Calculated properties

hybrid DFT (HSE06) gives NaCl-type ThGe a bulk modulus in HSE06 of 93 GPa, a shear modulus in HSE06 of 50 GPa and a Young's modulus in HSE06 of 127 GPa. hybrid DFT (HSE06) predicts that trigonal HgAs₂O₆ [P3̄1m] has a bulk modulus in HSE06 of 148 GPa, a shear modulus in HSE06 of 45 GPa and a Young's modulus in HSE06 of 121 GPa. hybrid DFT (HSE06) predicts that cubic NaNbF₆ [Fm3̄m] has a bulk modulus in HSE06 of 23 GPa, a shear modulus in HSE06 of 10 GPa and a Young's modulus in HSE06 of 27 GPa. Experimentally, it has a bulk modulus of 14.6 GPa (high-pressure powder diffraction). hybrid DFT (HSE06) gives tetragonal AlTaO₄ [I4₁/a] a bulk modulus in HSE06 of 264 GPa, a shear modulus in HSE06 of 86 GPa and a Young's modulus in HSE06 of 233 GPa. hybrid DFT (HSE06) gives Ti3W4C5 [R-3m] a bulk modulus in HSE06 of 324 GPa, a shear modulus in HSE06 of 163 GPa and a Young's modulus in HSE06 of 419 GPa.